## Al-doped anatase TiO2 with 4 Al substituting for Ti and 2 oxygen vacancies per 12 formula units, SG P1, 1 SQS cell, unstressed
DD-PBE0 on r2SCAN+rVV10 geometries results
remark: not checked against measurements
computed bandgap: 5.1 eV

## Er-doped wurtzite AlN with Er on 4.17% of cation sites, unstressed, one Al46Er2N48 SQS, uniform polarity inversion across the flat-layer hexagonal state
HSE06 on r2SCAN+rVV10 geometries results
remark: 4f levels left out
computed bandgap (at the transition state): 4.4 eV

## aluminum and niobium co-doped HfO2, monoclinic P21/c polymorph, 6.25% and 6.25% of cation sites respectively, unstressed, disorder represented by a single Hf28Al2Nb2O64 quasirandom cell
HSE06 results
remark: not checked against measurements
computed bandgap (counting any defect levels): 4.7 eV

## layered hexagonal (held flat) GaN with Sc on 8.33% of the cation sites, clamped to the wurtzite phase's (0001) plane at 0% biaxial strain, one quasi-random Ga44Sc4N48 cell
PBEsol results
remark: the same calculation in HSE06 missed its lab check
computed bandgap (counting any defect levels): 1.9 eV

## oxygen-deficient antipolar Pbca Hf0.5Zr0.5O2 with cation fractions of 12.5% Y and 6.25% Ge compensated by vacancies at 3.12% of the oxygen positions, unstressed, disorder represented by a single Hf13Zr13Y4Ge2O62 quasirandom cell
PBEsol results
remark: not checked against measurements
computed bandgap (counting any defect levels): 3.6 eV

## Zr-doped wurtzite Al0.75Sc0.25N with Zr on 6.25% of cation sites and charge-compensating vacancies on 2.08% of cation sites, unstressed, one Al32Sc12Zr3N48 SQS, uniform polarity inversion across the flat-layer hexagonal state
HSE06 on r2SCAN+rVV10 geometries results
computed bandgap (at the transition state): 2.9 eV

## orthorhombic perovskite neodymium scandate
r2SCAN+rVV10 results
remark: this method missed its lab check; 4f levels left out
computed bandgap: 4.9 eV
experiment: NdScO3 (Pnma): band gap = 5.52 eV (film, ellipsometry)

## polar orthorhombic (Pca21) Hf0.5Zr0.5O2 with Ba on 3.12% of the cation sites and compensating vacancies on 1.56% of the O sites, (001) thin film under -1% biaxial strain, one quasirandom Zr16Hf15BaO63 supercell
r²SCAN results
remark: not checked against measurements
computed bandgap (counting any defect levels): 4.4 eV